Calculations on a neutral Te vacancy (site 4 of 5) in MgHg3ZnTe5 [Cm] (30-atom cell, from the pure elements) with HSE06 (remark: doubtful: it includes the strain energy of another functional's geometry) yield a ΔE_f of 3.9 eV.
Calculations on the (001) surface of CsInBr2 [C2/c] (6.7 Å film) with HSE06 yield a VBM depth below vacuum of 4.7 eV.
With r2SCAN+rVV10, we obtain for Cu2O3 [Fdd2] a cell volume per atom of 10 A^3/atom.
Calculations on a (010)-oriented CN surface [Pnnm] (slab thickness = 13.2 Å) with LDA (remark: doubtful) yield a vacuum work function of 4.7 eV.
Calculations on a (100)-oriented PuRu2Si2 surface [I4/mmm] (slab thickness = 4.1 Å) with r2SCAN+SOC yield a mean density of states in a window of roughly ±0.2 eV centred on E_F of 1.089 states/eV per atom, a maximum spin magnetic moment on a single atom of 4.943 μB and a largest magnitude of the atomic orbital moment μ_L of 1.519 μB.
Calculations on a nanosheet of GeSeTe [Pmm2] (1L) with r2SCAN+rVV10 (remark: doubtful) yield a mean density of states in a window of roughly ±0.2 eV centred on E_F of 0.239 states/eV per atom.
Calculations on Sn2GeC [C2/m] with r2SCAN yield a cell volume per atom of 22 A^3/atom.
With PBEsol, we obtain for Ti2VMo2 [R-3m] a frequency of the lowest Γ-point optical mode (negative values denote imaginary frequencies) of 180.2 cm^-1.
With r2SCAN+D3(BJ)-ATM, we obtain for zirconium at the calcium position (ZrCa) in Ca4AlSn3 [C2/c] (on 1 of 16 sublattice sites) a mean density of states in a window of roughly ±0.4 eV centred on E_F of 0.300 states/eV per atom.
With HSE06, we obtain for a (100)-oriented NaAg2Cl3 surface [I4/mmm] (slab thickness = 5.8 Å) a calculated electronic band gap of 3.0 eV.
With optB88-vdW, we obtain for a nanosheet of PtTa2Se6 [C2/m] (1L) (remark: doubtful) a vacuum work function of 5.2 eV.
With HSE06, we obtain for a (010)-oriented CuIrS2 surface [P2_1/m] (slab thickness = 12.5 Å) a calculated lowest direct bandgap of 1.133 eV.
With MS1, we obtain for a (001)-oriented CrIr4 surface [I4/m] (slab thickness = 9.4 Å) (remark: doubtful: it includes the strain energy of another functional's geometry) a surface energy of 3.0 J m-2.
With r2SCAN+SOC, we obtain for a (101)-oriented MoIr3Al2 surface [P4/mmm] (slab thickness = 13.8 Å) a surface energy of 2.8 J m-2.
Calculations on Pt4AuCu [P4/mmm] with PBEsol yield a ΔE_f of 0.0 eV atom⁻¹.
Calculations on the (10-10) surface of LaAg2Zn [R-3m] (7.9 Å film) with r2SCAN+D4 (remark: doubtful: the cells may differ in a second way, such as a distortion that only some of them made, so their differences needn't come from the stated change) yield a mean density of states in a window of roughly ±0.2 eV centred on E_F of 0.732 states/eV per atom.
Calculations on the (0001) surface of Ag8Cu [R-3] (6.9 Å film) with r2SCAN+SOC (remark: doubtful: it includes the strain energy of another functional's geometry) yield a surface energy of 0.9 J m-2.
Calculations on a sheet of Ge2BiSb3Te8 [Pm] (1 layer) with LAK (remark: doubtful) yield a CBM depth below vacuum of 4.5 eV.
Calculations on a neutral In vacancy in CoPdAu2In [P3m1] (30-atom cell, from the pure elements) with r2SCAN yield a ΔE_f of 2.1 eV.
With HSE06+D3(BJ), we obtain for Ti3S2SeTe3 [R3] a calculated electronic band gap of 0.0 eV.
Calculations on IrSn2 [Fm-3m] with PET-OMat-S (machine-learned potential) yield a cell volume per atom of 22 A^3/atom. In the lab, IrSn2 (Fm-3m) shows a volume of 21.22 Å³/atom (diffraction).
With BLYP, we obtain for a neutral nitrogen vacancy (VN) (next to 2 Ru) in La2RuN3 [Immm] (vs. pure elements, 30 atoms/cell) (remark: doubtful: it includes the strain energy of another functional's geometry) a ΔE_f of 1.8 eV.
Calculations on Rh5CuAl4 [P4/mmm] with HISS yield a calculated electronic band gap of 0.0 eV.
With PBEsol+D3, we obtain for Ba2InGa3O8 [R-3m] (remark: doubtful) an orientationally averaged effective hole mass (harmonic average) of 2.908 m_0.
With HISS+SOC, we obtain for a nanosheet of PdTeO3 [P2_1/m] (1L) a calculated electronic band gap of 3.7 eV.
Calculations on germanium at the aluminum position (GeAl) in Zn7Al [Fm-3m] (on 1 of 4 sublattice sites) with PBEsol yield a mean density of states in a window of roughly ±0.4 eV centred on E_F of 0.305 states/eV per atom.
Calculations on the (110) surface of Fe2Co3Pt5 [P4/mmm] (7.6 Å film) with HSE12 (remark: doubtful: it includes the strain energy of another functional's geometry) yield a surface energy of 1.9 J m-2.
With LDA, we obtain for Ga substituting for Be in orthorhombic BeSiN2 [Pna21] (1 in 8) (remark: doubtful: the moment doesn't fit the electron count, so bands are partly filled on this k-mesh) a total magnetization of the cell of 0.869 μB and a maximum spin magnetic moment on a single atom of 0.097 μB.
With PBEsol, we obtain for a neutral lead vacancy (VPb) (site 2 of 2) in MgPb3Sn2Te6 [P-1] (vs. pure elements, 36 atoms/cell) a ΔE_f of 1.4 eV.
Calculations on a (010)-oriented Au2Zn3 surface [Fdd2] (slab thickness = 13.2 Å) with mBEEF (remark: doubtful) yield a mean density of states in a window of roughly ±0.2 eV centred on E_F of 0.261 states/eV per atom.
Calculations on a neutral fluorine interstitial (F_i) in In3Al2N3As2 [Cm] (cell size N_atoms = 30) with PBEsol yield a mean density of states in a window of roughly ±0.4 eV centred on E_F of 0.071 states/eV per atom.
Calculations on arsenic at the sulfur position (AsS) (site 3 of 3) in ordered PbS0.75Se0.25 [Cmmm] (on 1 of 12 sublattice sites) with r2SCAN yield a unit-cell parameter a of 8.498 Å, a b of 24.16 Å, a length of lattice vector c of 4.251 Å, a mean distance between the dopant and its 6 nearest neighbours of 2.987 Å and a change in cell volume per atom of -0.281 %.